Compound	Space group	System	Functional	Remark	Result	experimental value
WGeSi	I4mm	-	LDA	-	mean density of states in a window of roughly ±0.2 eV centred on E<sub>F</sub> 0.169 states/eV per atom; mean Fermi speed 4.879 10⁵ m/s	-
yellow thallium(I) iodide	-	nanosheet, 3-layer stack	LDA	-	cleavage energy 0.39 J m⁻²	-
NaInTe<sub>2</sub>	I4/mcm	(101) face, 5.4 Å slab	PBE	doubtful: it includes the strain energy of another functional's geometry	specific surface energy 0.13 J m⁻²	-
TiMoCu<sub>2</sub>	Pmn2<sub>1</sub>	(100) face, 8.8 Å slab	PBE	-	mean density of states in a window of roughly ±0.2 eV centred on E<sub>F</sub> 0.906 states/eV per atom	-
Fe<sub>2</sub>Co<sub>2</sub>Ni	C2/m	(001) face, 16.4 Å slab	PBE	-	net magnetization 1.88 μ_B/atom	-
Cd3Hg3S3Te2Se	P31m	-	PBE	-	volume per atom 30.2 Å3/atom	-
RbNa	Pm-3m	-	optB88-vdW	-	volume per atom 55.5 Å3/atom	-
NaCuO2	C2/m	(100) surface, 5.7 Å film	PBE+U	doubtful: it includes the strain energy of another functional's geometry	specific surface energy 0.33 J m⁻²	-
Zr<sub>2</sub>Ga	I4/mcm	(100) face, 9.9 Å slab	r2SCAN	doubtful: it includes the strain energy of another functional's geometry	specific surface energy 2.21 J m⁻²	-
LiSrAl<sub>3</sub>P<sub>4</sub>	P-43m	-	PBE+D3	-	computed band gap E<sub>g</sub> 1.41 eV	-
BiSb<sub>3</sub>Se<sub>2</sub>Te<sub>4</sub>	-	nanosheet	PET-OMAD-S (machine-learned potential)	-	enthalpy of formation -0.19 eV per atom	-
HfTa<sub>2</sub>Ge<sub>2</sub>Si<sub>4</sub>	C222	-	PET-OMat-S (machine-learned potential)	without LO-TO splitting	highest optical phonon frequency at Γ 381 cm⁻¹	-
Ta<sub>2</sub>NbC<sub>3</sub>	Immm	(010) face, 4.4 Å slab	PBE	-	computed band gap E<sub>g</sub> 0.00 eV	-
PtNiSi	F-43m	-	PBEsol	without LO-TO splitting	highest optical phonon frequency at Γ 375 cm⁻¹	-
Ge<sub>2</sub>SiC	P3m1	-	PBEsol	-	volume per atom 16.3 Å3/atom	-
double perovskite Ba<sub>2</sub>LiReO<sub>6</sub>	Fm-3m	-	r2SCAN	doubtful	reciprocal of the direction-averaged inverse hole effective mass 2.233 mₑ	-
pseudobrookite magnesium dititanate	-	(001) face, 10.1 Å slab	LDA	-	ionization potential 6.42 eV	-
Fe<sub>3</sub>Ni<sub>2</sub>	R-3m	(0001) face, 8.1 Å slab	PBEsol	-	E<sub>vac</sub> − E<sub>F</sub> 3.89 eV	-
Si2N2O	Cmc21	(110) surface, 4.7 Å film	PET-OMat-S+D3(BJ) (machine-learned potential)	-	specific surface energy 2.06 J m⁻²	-
La<sub>4</sub>N<sub>2</sub>S<sub>3</sub>	Pnnm	(100) face, 10.2 Å slab	PET-OMat-S (machine-learned potential)	doubtful: the cells may differ in a second way, such as a distortion that only some of them made, so their differences needn't come from the stated change	specific surface energy 0.86 J m⁻²	-
Al₂As₂GaInSb₂	#42	-	GW (G0W0 from PBE)	-	computed band gap E<sub>g</sub> 0.83 eV	-
hexagonal zinc telluride	P6<sub>3</sub>mc	-	PET-OMat-S (machine-learned potential)	-	volume per atom 29.6 Å3/atom	volume 27.59 Å³/atom (diffraction)
CoAgAs<sub>2</sub>	P-3m1	(11-20) face, 3.8 Å slab	LDA	-	mean density of states in a window of roughly ±0.2 eV centred on E<sub>F</sub> 0.785 states/eV per atom	-
Ga<sub>3</sub>BP<sub>4</sub>	P-43m	-	PBEsol	doubtful	total (electronic + ionic) dielectric constant 12.7	-
Ga<sub>4</sub>AlAs<sub>5</sub>	Imm2	(100) face, 8.1 Å slab	HSE06@PBE	-	ionization potential 5.41 eV	-
BiSbS2I2	Pmn21	sheet, 2 layers	PBE+D3(BJ)	-	cleavage energy 0.46 J m⁻²	-
Sb<sub>4</sub>SeTe<sub>5</sub>	P2/m	chlorine dopant on a selenium site (ClSe), 1/4 substitution	PBEsol+D3	doubtful: it includes the strain energy of another functional's geometry	substitutional energy -0.41 eV	-
Cr<sub>2</sub>VO<sub>4</sub>	Fd-3m	-	PBEsol	-	lattice parameter a 8.351 angstrom	-
GaAl<sub>2</sub>Sb<sub>3</sub>	Imm2	(100) face, 4.4 Å slab	PBEsol	-	⟨d<sub>NN</sub>⟩ 2.615 angstrom; z<sub>max</sub> − z<sub>min</sub> of the slab's atomic positions 2.768 angstrom; closest atom–atom distance 2.599 angstrom	-
NaScHgCd	P4mm	neutral Na-on-Cd antisite, 32-atom cell	PBEsol	-	mean density of states in a window of roughly ±0.4 eV centred on E<sub>F</sub> 0.705 states/eV per atom	-
BaMg<sub>2</sub>PbSb	Pmm2	-	PBEsol	-	computed band gap E<sub>g</sub> 0.00 eV	-
AuAlC<sub>2</sub>N<sub>4</sub>	C2/m	-	PET-OMat-S (machine-learned potential)	-	enthalpy of formation -0.17 eV per atom	-